First-principles data

Task: estimate the rigid-ion Morse (force field) result for ordered Mg0.5Zn0.5O (space group No. 166) (-1% biaxial strain in the (0001) plane) (remark: without LO-TO splitting).
Answer: highest Γ-point phonon frequency 717 cm^-1

Q: What does PET-OMat-S (machine-learned potential) give for SnF2 (space group No. 92) (+1.6% uniaxial strain along [100], other dimensions held)?
A: The strain energy per atom is 0.273 meV per atom and the σ_uniaxial (tensile > 0) is 0.285 GPa.

Q: What does vdW-DF-C09 give for ordered Mg0.25Hg0.75S (space group No. 6)?
A: The hole effective mass m_h* harmonically averaged over directions is 0.181 m_e.

Task: estimate the SevenNet-l3i5+D3(BJ) (machine-learned potential) result for ordered Cd0.75Zn0.25Se0.5Te0.5 (space group No. 156).
Answer: C44 10.77 GPa, polycrystalline Poisson's ratio ν (Hill average) 0.378, v_L (polycrystal) 3.319 km s⁻¹, shear sound speed (polycrystalline) 1.472 km s⁻¹ and θ_D^el 159.0 K

Q: What does LDA give for α-Ti3C2Si?
A: The electronic DOS in a window of about ±0.4 eV centered on the Fermi energy is 0.314 states/eV per atom.

Q: What does PBE+D3(BJ) give for Li2Bi2SO3 (space group No. 44)?
A: The mean atomic volume is 18.7 Å³ per atom.

Q: What does PBEsol0 give for ordered Mg0.75Hg0.25Se0.25Te0.75 (space group No. 160)?
A: The calculated band gap E_g is 2.17 eV.

Task: estimate the PBE result for Tl2As2SnS6 (space group No. 147) (+1.5% uniaxial strain along [0001]).
Answer: CBM effective mass 0.55 m_e

Task: estimate the PBE result for ZrO2 (space group Pca21) (+1.5% uniaxial strain along [010]).
Answer: distance from zirconium to the furthest atom in its first coordination sphere 2.299 angstrom and average transverse strain -0.414 %

Q: What does LDA (VWN) give for HgCdSb (space group F-43m)?
A: The electronic DOS in a window of about ±0.2 eV centered on the Fermi energy is 0.545 states/eV per atom and the Fermi velocity averaged over the Fermi surface is 8.518 10⁵ m/s.

Task: estimate the PET-MAD-S 1.6 (machine-learned potential) result for Ni2NBr (space group P3m1) (at 20 GPa).
Answer: mean atomic volume 12.3 Å³ per atom

Q: What does PBE give for ordered AlTe0.25Se0.25S0.5 (space group No. 42)?
A: The electronic DOS in a window of about ±0.2 eV centered on the Fermi energy is 0.104 states/eV per atom.

Q: What does PET-OMat-S (machine-learned potential) give for ordered Sn0.375Si0.625 (space group No. 215)?
A: The bulk elastic modulus is 61 GPa.

Experiment gives ZrTiO4 (alloy, Pbcn) a band gap of 3.65 eV (diffuse reflectance at room temperature).
Task: estimate the PW91 result for ZrTiO4 (space group P21).
Answer: calculated lowest direct bandgap 2.628 eV

When unstrained CsPbBr3 (Pnma) is measured, the hole mass is 0.24 m_e (single crystal, angle-resolved photoelectron spectroscopy).
Task: estimate the r2SCAN result for cubic CsPbBr3 (-0.8% uniaxial strain along [111]).
Answer: hole effective mass m_h* harmonically averaged over directions 0.177 m_e, strain energy per atom 0.119 meV per atom and σ_uniaxial (tensile > 0) -0.106 GPa

Task: estimate the LDA (VWN) result for a sheet of Zr2S3Se (+0.8% biaxial strain in its plane) (remark: doubtful).
Answer: CBM effective mass 1.73 m_e

Q: What does r2SCAN give for TaW5N6 (space group No. 156)?
A: The electronic DOS in a window of about ±0.4 eV centered on the Fermi energy is 0.653 states/eV per atom.

Task: estimate the PBEsol result for Au2CuSn (space group C2/m) (at 0.5 GPa).
Answer: electronic DOS in a window of about ±0.2 eV centered on the Fermi energy 0.263 states/eV per atom and Fermi velocity averaged over the Fermi surface 9.288 10⁵ m/s

Task: estimate the PBEsol result for ordered Sn0.125Si0.375Ge0.5 (space group No. 25) (-3% biaxial strain in the (001) plane).
Answer: calculated band gap E_g 0.00 eV

Q: What does r2SCAN give for beta-Mn2V2O7 (space group C2/m)?
A: The CBM effective mass is 1.45 m_e.

Task: estimate the PBEsol+U result for CrF3 (space group No. 167) (spins alternating (0001) planes).
Answer: net spin moment 0.00 Bohr magnetons per atom

Experiment gives CaPd5 (P6/mmm) a volume of 16.15 Å³/atom (diffraction).
Task: estimate the r2SCAN result for CaPd5 (space group No. 191).
Answer: mean atomic volume 17.9 Å³ per atom

Task: estimate the WC result for VPb2 (space group P6222) (remark: doubtful: it includes the strain energy of another functional's geometry).
Answer: formation enthalpy 0.56 eV/atom

Q: What does r2SCAN+D3(BJ) give for ordered W0.5Mo0.5Se1.5Te0.5 (space group No. 156)?
A: The mean atomic volume is 21.7 Å³ per atom.

Q: What does HSE06 give for an isolated sheet of PtSe2 (+4.8% biaxial strain in its plane) (remark: doubtful: the k-points may have missed a band edge, or a crossing of bands)?
A: The ionization potential (IP) is 6.12 eV.

Q: What does PBE give for BaPbTi2O6 (space group No. 123)?
A: The formation enthalpy is -2.81 eV/atom.

Q: What does rev-vdW-DF2 give for ordered NbSe0.25Te1.75 (space group No. 6)?
A: The calculated density is 7.085 g/cm^3, the mean nearest-neighbour (NN) spacing is 2.743 angstrom, the cell parameter a is 6.305 angstrom, the b is 3.630 angstrom, the c-axis length is 13.76 angstrom and the lattice angle β of the conventional cell is 90.97 degrees.

Q: What does LDA+U give for W2TiVO8 (space group No. 71) (+1.2% biaxial strain in the (001) plane) (remark: not the ground state)?
A: The net spin moment is 0.21 Bohr magnetons per atom.

Q: What does PET-MAD-S 1.6 (machine-learned potential) give for MgCd2HgSe4 (space group Amm2)?
A: The mean atomic volume is 28.4 Å³ per atom.

Q: What does PBE+U give for Sr2Hg3Mn7O14 (space group No. 12)?
A: The largest on-site spin moment is 3.970 Bohr magnetons.

Task: estimate the PET-OMat-S (machine-learned potential) result for Pb2Hg3S4Se (space group No. 44) (remark: without LO-TO splitting).
Answer: highest Γ-point phonon frequency 235 cm^-1

Q: What does PBEsol give for HfSnSe4 (space group No. 115) (at 1.5 GPa)?
A: The dilatation ΔV/V is -2.168 %.